DFT results

Ga1 H4 Li1 (space group Cmcm, #63); the RPA on formation and cohesion (on PBEsol's orbitals); formation energy E_f at the RPA level -0.11 eV/atom; atomisation energy per atom within the random phase approximation (RPA) 2.36 eV/atom
KAs (space group P212121); r²SCAN+rVV10; cell volume per atom 30.5 Å3/atom; vs expt.: volume = 34.11 Å³/atom (diffraction)
As1 Cs1 P2 Zn4 (space group P4/mmm, #123); HSE06 with spin-orbit coupling; difference between the direct and fundamental band gaps (HSE06+SOC) 0.00 eV; HSE06 energy gap without minus with spin-orbit interaction 0.06 eV
Ge1 H1 Na1 O3 (space group P21, #4); r²SCAN+rVV10; formation enthalpy -1.71 eV/atom
B2 Li1 Na1 O4 (space group I-4, #82); r²SCAN+rVV10; formation enthalpy -2.46 eV/atom
Cl9 K4 N1 Tc2 (space group P4/mmm, #123); r²SCAN+rVV10; net spin moment 0.00 μB/atom
Fe2 O6 Ti1 (space group P3, #143); r2SCAN; net spin moment 0.00 μB/atom
Ru2 S3 Se1 (space group P21, #4); r²SCAN+rVV10; cell volume per atom 15.5 Å3/atom
F8 Ir1 Pt1 (space group C2, #5); PBE; net spin moment 0.10 μB/atom
Ba1 H3 Na1 Pt1 (space group P63/mmc, #194); HSE06; net spin moment 0.00 μB/atom
B1 Fe3 Mn1 (space group Pmmn, #59); r2SCAN; calculated band gap 0.00 eV
tetragonal La3Ni2O7; r2SCAN; formation enthalpy -2.77 eV/atom
F7 Fe2 K1 (space group I4/mmm, #139); r²SCAN+U fit to orders; magnon bandwidth W from a fit to the energies of magnetic configurations 34 meV; Weiss constant from a fit to ordered spin states -346 K; magnon speed from a fit to the energies of magnetic configurations 13.9 km s⁻¹; mean-field Néel temperature T_N from energy mapping 330 K
Li2 Ni5 Si3 (space group R-3m, #166); r2SCAN; mass per unit volume 6.21 g/cm³; cohesive energy (E_coh) 4.53 eV/atom; DOS(EF) 0.458 per eV per atom
Mn1 O4 Zn3 (space group R3m, #160); r²SCAN+U+rVV10; cell volume per atom 12.0 Å3/atom
Ba3 O9 Ra1 Ta2 (space group P321, #150); r2SCAN; mass per unit volume 7.48 g/cm³; cohesive energy (E_coh) 6.46 eV/atom
SiO2 (space group I-4); r2SCAN; mass per unit volume 1.49 g/cm³; ΔE vs. competing phases 129 meV per atom; cohesive energy (E_coh) 6.34 eV/atom; vs expt.: SiO2 (phase not stated): cohesive energy = 433 kcal/mol; SiO2 (α-tridymite): density = 2.26 g/cm³
O8 Pt3 V1 (space group P2/m, #10); r2SCAN; net spin moment 0.00 μB/atom
Ag2 O1 (space group Pmmm, #47); PBE; formation enthalpy 0.01 eV/atom; vs expt.: Ag2 O1 (phase not stated): formation enthalpy = -31 kJ/mol (from decomposition to the elements)
Ge1 Se2 (space group Fdd2, #43); DD-r²SCANH with spin-orbit coupling; lowest direct band-to-band transition energy minus band gap in DD-r2SCANH 0.01 eV
I1 La1 N2 Th1 (space group Cmcm, #63); r2SCAN; net spin moment 0.00 μB/atom
Al1 Ba2 Cu1 Mn2 P4 (space group P-4m2, #115); r2SCAN; formation enthalpy -0.96 eV/atom
Hg1 Pd1 S2 (space group I41/a, #88); r²SCAN+rVV10; formation enthalpy -0.33 eV/atom
Na1 Rb2 S4 Ta1 (space group I-42m, #121); r²SCAN+rVV10; mass per unit volume 3.71 g/cm³; cohesive energy (E_coh) 4.34 eV/atom